Calculated properties

DFT-r2SCAN gives CaSeO4 (I41/a) a volume of 12 Å³ per atom.
optPBE-vdW predicts that monoclinic S1 Se2 Sn2 Te1 (Cm) has a lowest optical phonon at the zone centre (negative if imaginary) of 45.70 cm⁻¹.
DFT-HSE06 predicts that monoclinic Bi1 In1 O6 Sr2 (C2/m) has an electron effective mass of 0.35 electron masses.
RPA@r2SCAN gives Ag2Sn3 (P-3m1) a formation energy of 0.2 eV per atom.
DFT-HSE06 predicts that fergusonite LaNbO4 (C2/c) has a theoretical smallest direct gap of 5.433 eV. In the lab, it shows a band gap of 4.35 eV (monoclinic fergusonite, powder, UV-vis diffuse reflectance).
DFT-PBEsol predicts that monoclinic Cu3 O2 Tl1 (P2) (under 10 GPa pressure) has a lowest optical phonon at the zone centre (negative if imaginary) of -27.23 cm⁻¹.
DFT-PBEsol gives orthorhombic Br1 F3 Li2 Pd1 (Amm2) a density of states within about 0.2 eV of the Fermi level of 0.431 states/eV per atom.
DFT-PBEsol gives orthorhombic C1 N2 Si1 (Pmn21) a formation energy of -0.1 eV per atom.
WC gives trigonal Ba1 Mg1 O8 S2 (P-3m1) a theoretical band gap of 5.9 eV.
HSEsol predicts that antiperovskite Lu3AlC has a density of states within about 0.2 eV of the Fermi level of 0.095 states/eV per atom.
DFT (LDA) predicts that monoclinic O7 Sr2 Ta2 (C2/m) has a volume of 17 Å³ per atom. When O7 Sr2 Ta2 (Cmc21) is measured, the volume is 13.84 Å³/atom (diffraction).
GFN1-xTB (tight binding) gives hexagonal S1 Se1 W1 (P-6m2) (applied [1-100]–[0001] shear of +2.4%) (remark: doubtful: it relaxed to a cell whose proportions differ from the given one's by over 8%) a theoretical band gap of 1.3 eV. In experiments on S1 Se1 W1 (P3m1), the optical gap is 1.89 eV (film, 1 layer, 4 K, reflectance contrast and photoluminescence).
DFT (LDA) predicts that Zr2Se3Te (P-6m2) (on the lattice of Nb2Se3Te) has a density of states within about 0.4 eV of the Fermi level of 0.585 states/eV per atom.
DFT-HSE06 predicts that orthorhombic Ba5 Se4 Te1 (Immm) has a bulk modulus of 36 GPa.
HISS gives tetragonal Ga2 La1 Sc1 (P4/mmm) (under uniaxial strain of +0.5% in the [001] direction) a density of states within about 0.2 eV of the Fermi level of 0.434 states/eV per atom and a mean Fermi velocity of 5.326 10⁵ m/s.
GW (G₀W₀@r2SCAN) predicts that HgTl2ClF (I-4m2) has a theoretical band gap of 3.2 eV.
PET-OMat-S (machine-learned potential) predicts that orthorhombic C3 Pb3 Si2 (Fmm2) (remark: without LO-TO splitting) has a highest zone-center phonon of 881 cm⁻¹.
PBEsol+SOC gives cubic Co4 Fe1 Ru3 (Im-3m) a magnetic moment of 1.5 μB per atom.
DFT-HSE06 gives orthorhombic Ga1 Si1 Ti1 (Cmcm) (under uniaxial strain of +0.8% in the [010] direction) a volume of 15 Å³ per atom.
HSEsol gives cubic F6 Pb1 Ti1 (Fm-3m) a theoretical band gap of 5.5 eV.
DFT-r2SCAN gives tetragonal Al2 Ga2 In1 P5 (I-4m2) (with the lattice vectors of InGa2Al2As5) a theoretical smallest direct gap of 1.425 eV.
DFT-PBEsol gives Hf3Ru (Immm) a lowest optical phonon at the zone centre (negative if imaginary) of 90.41 cm⁻¹.
DFT-r2SCAN predicts that tetragonal Al1 Cu1 Mg2 S4 (I-4) has a theoretical band gap of 2.6 eV.
DFT-PBEsol predicts that orthorhombic As3 Bi1 In4 (Amm2) has a lowest optical phonon at the zone centre (negative if imaginary) of 20.01 cm⁻¹.